rock-salt YN in Fm-3m, Ce substituting for Y, 1 in 16 | SevenNet-l3i5 (machine-learned potential) | substitution energy E_sub: 0.15 eV
Ti5Mn4Fe in P4/mmm, (101) surface, 5.8 Å film | DFT-PBEsol (remark: doubtful) | density of states within about 0.2 eV of the Fermi energy: 0.830 states/eV per atom | spin polarization around the Fermi energy: -4.29 % | largest on-site spin moment: 3.510 μB
InAl2NP2 in Imm2, (100) surface, 5.6 Å film | vdW-DF2 | electron affinity χ: 4.37 eV
1T-tin diselenide in P-3m1, point defect Pb(Sn), 1/9 substitution | r2SCAN0 (remark: doubtful) | calculated widest band gap in the vicinity of the Fermi level: 1.550 eV | calculated HOMO-LUMO gap: 1.550 eV; vs measured: undoped SnSe2 (1T layered hexagonal (trigonal), P-3m1): band gap 1.0 eV (optical absorption)
Sc₆S₅ (110) in C2/m, 5.2 Å thick layer | r2SCAN+D3(BJ) | work function: 2.89 eV
RuNi₃Cu₂ in P3m1 | PET-OMat-S (machine-learned potential) | second-order elastic constant C44: 71.61 GPa | Poisson's ratio from the Hill-averaged bulk and shear moduli: 0.310 | isotropic aggregate VP: 5.641 km s⁻¹ | transverse wave speed cT in a polycrystalline solid: 2.961 km s⁻¹ | Debye temperature from elastic constants: 433.4 K
TaMo₃Ge₄Si₄ in Pm, point defect Ga(Si) (next to 3 Ge, 3 Mo, 2 Si and 1 Ta), 6.25% Ga-doped | DFT-r2SCAN | density of states within about 0.4 eV of the Fermi energy: 0.242 states/eV per atom
Be₃ZnCd₂Se₃Te₃ in P31m | TPSSh | calculated energy gap: 2.20 eV
Ba₂IrO₄ in I4/mmm | WC+SOC | density of states within about 0.4 eV of the Fermi energy: 0.403 states/eV per atom
TlHgCl₃ (010) in Pnma, 6.4 Å thick layer | DFT-HSE06 | calculated minimum vertical band gap: 4.207 eV; vs measured: bulk TlHgCl3 (Pnma): band gap 2.74 eV (single crystal, 292 K, optical absorption edge)
Ag2Cu2Al3 in R3m | DFT (LDA) | density of states within about 0.4 eV of the Fermi energy: 0.276 states/eV per atom
BaPdGa, (110) surface slab, roughly 10 angstroms thick, using the ordered phase's crystallographic axes, outermost barium atoms replaced by lanthanum | DFT-PBEsol | density of states within about 0.2 eV of the Fermi energy: 0.678 states/eV per atom
AuAgPd₂In in Cm | DFT-r2SCAN | V/N: 17.4 Å3/atom
Y₂CuGa (110) in Fm-3m, 4.9 Å thick layer | DFT-r2SCAN | γ_surf: 1.16 J/m^2
Hf₂Pt₃Pd, (110) surface slab, ~7 Å thick, outermost Pd replaced by Au | DFT-PBEsol | work function: 4.58 eV
Ti2In3Al3 in Pmmm | DFT-PBEsol | density of states within about 0.4 eV of the Fermi energy: 0.660 states/eV per atom